Q: What does DFT-HSE06 give for a Cr_{W} center (site 2 of 4) in W4S4Se3Te in Pm, no. 6 (with 12.5% chromium)?
A: The calculated maximum gap around the Fermi energy is 0.925 eV and the calculated E_LUMO − E_HOMO is 0.925 eV.

Q: What does PBE0 give for HfSiC2 in P3m1, no. 156?
A: The calculated maximum gap around the Fermi energy is 2.631 eV and the calculated E_LUMO − E_HOMO is 2.631 eV.

Q: What does HSE06@PBE give for a neutral P_{B} center (site 3 of 5) in B5N2P2As in Cm, no. 8 (simulation box of 40 atoms)?
A: The calculated maximum gap around the Fermi energy is 1.138 eV and the calculated E_LUMO − E_HOMO is 1.138 eV.

Task: estimate the DFT-PBEsol result for a La_{Ba} center in AlBaBO3F2 in P-62c, no. 190 (1 out of 6) (remark: doubtful: the moment doesn't fit the electron count, so bands are partly filled on this k-mesh).
Answer: calculated maximum gap around the Fermi energy 6.184 eV and calculated E_LUMO − E_HOMO 0.000 eV
Measurements on undoped AlBaBO3F2 (P-62c) find an optical gap of 7.52 eV (UV absorption edge).

Q: What does HSE06@PBE give for GaAl2P2As in Imm2?
A: The calculated maximum gap around the Fermi energy is 2.096 eV and the calculated E_LUMO − E_HOMO is 2.096 eV.

Task: estimate the DFT-r2SCAN result for a Si_{P} center (site 3 of 6) in Ga5BP6 in P3m1, no. 156 (1 out of 18).
Answer: calculated maximum gap around the Fermi energy 0.417 eV and calculated E_LUMO − E_HOMO 0.000 eV

Task: estimate the DFT-HSE06 result for a Cd_{Zn} center in ZnMgTe2 in P-4m2, no. 115 (1 out of 8).
Answer: calculated maximum gap around the Fermi energy 2.464 eV and calculated E_LUMO − E_HOMO 2.464 eV

Q: What does DFT-r2SCAN give for a neutral O vacancy (2-fold site) in Sr3As2O8 in R-3m (52-atom cell)?
A: The calculated maximum gap around the Fermi energy is 4.029 eV and the calculated E_LUMO − E_HOMO is 4.029 eV.

Task: estimate the HSE06@PBE result for an atomically thin sheet of Sb2Ge3O9.
Answer: calculated maximum gap around the Fermi energy 5.577 eV and calculated E_LUMO − E_HOMO 5.577 eV

Task: estimate the HSE06@PBE result for a N_{O} center (site 2 of 6) in ZrHf3O8 in Pmm2, no. 25 (with 6.25% nitrogen).
Answer: calculated maximum gap around the Fermi energy 3.312 eV, calculated E_LUMO − E_HOMO 1.591 eV, cell spin magnetic moment 1 μB and largest atomic spin magnetic moment 0.225 μB

Task: estimate the PBE+D3(BJ) result for Ge substituting for B (site 2 of 2) in B3Al2As5 in C2 (11.1% Ge).
Answer: calculated maximum gap around the Fermi energy 0.859 eV and calculated E_LUMO − E_HOMO 0.000 eV

Task: estimate the DFT-HSE06 result for a neutral V_{Mg} center (site 3 of 4) in MgS in P6_3mc, no. 186 (simulation box of 64 atoms).
Answer: calculated maximum gap around the Fermi energy 2.679 eV, calculated E_LUMO − E_HOMO 0.845 eV, cell spin magnetic moment 2 μB and largest atomic spin magnetic moment 0.426 μB

Q: What does DFT-PBEsol give for a neutral F_{i} center in CdBeSeS in Pmm2, no. 25 (simulation box of 32 atoms)?
A: The calculated maximum gap around the Fermi energy is 1.635 eV and the calculated E_LUMO − E_HOMO is 0.000 eV.

Q: What does PBEsol+D3 give for Mg3SSe2 in P-3m1?
A: The calculated maximum gap around the Fermi energy is 1.922 eV and the calculated E_LUMO − E_HOMO is 1.922 eV.

Task: estimate the DFT-r2SCAN result for Cd2SeTe in P1, no. 1.
Answer: calculated maximum gap around the Fermi energy 0.905 eV and calculated E_LUMO − E_HOMO 0.905 eV

Q: What does BLYP+D3 give for Zn2MgO3 in P6_3mc, no. 186?
A: The calculated maximum gap around the Fermi energy is 1.608 eV and the calculated E_LUMO − E_HOMO is 1.608 eV.
Experimentally, Zn2MgO3 (alloy, P63mc) has a band gap of 3.99 eV (film, optical transmission).

Q: What does PBE0@PBE give for Ga2InP3 in I-4m2, no. 119?
A: The calculated maximum gap around the Fermi energy is 2.594 eV and the calculated E_LUMO − E_HOMO is 2.594 eV.

Task: estimate the r2SCANh result for Mo2SSe2Te in P3m1.
Answer: calculated maximum gap around the Fermi energy 1.001 eV and calculated E_LUMO − E_HOMO 1.001 eV

Task: estimate the DFT-PBEsol result for a neutral Y vacancy in Y2GeSiO7 in Cm (33-atom cell).
Answer: calculated maximum gap around the Fermi energy 3.892 eV and calculated E_LUMO − E_HOMO 0.000 eV

Q: What does DFT-PBE give for Cl substituting for O (next to 1 Mg and 3 Zn) in Mg2CdZnO4 in P3m1 (6.25% Cl)?
A: The calculated maximum gap around the Fermi energy is 0.781 eV and the calculated E_LUMO − E_HOMO is 0.000 eV.

Task: estimate the mBJ result for Y7TiN8 in Cm (far pair).
Answer: calculated maximum gap around the Fermi energy 0.921 eV and calculated E_LUMO − E_HOMO 0.000 eV

Q: What does mBJ give for a neutral V_{Si} center (site 2 of 2) in SnSi3O8 in Cmmm, no. 65 (simulation box of 24 atoms)?
A: The calculated maximum gap around the Fermi energy is 2.596 eV and the calculated E_LUMO − E_HOMO is 0.000 eV.

Task: estimate the HSE06@PBE result for a F_{O} center in β-cristobalite SiO2 in I-42d, no. 122 (1 out of 16).
Answer: calculated maximum gap around the Fermi energy 5.695 eV, calculated E_LUMO − E_HOMO 0.895 eV, cell spin magnetic moment 1 μB and largest atomic spin magnetic moment 0.160 μB
In the lab, undoped SiO2 (amorphous) shows a band gap of 8.8 eV (photoconductivity threshold taken as the gap).

Task: estimate the DFT-HSE06 result for a neutral Sn vacancy in TiSn3S7Te in R3m (24-atom cell).
Answer: calculated maximum gap around the Fermi energy 0.381 eV and calculated E_LUMO − E_HOMO 0.000 eV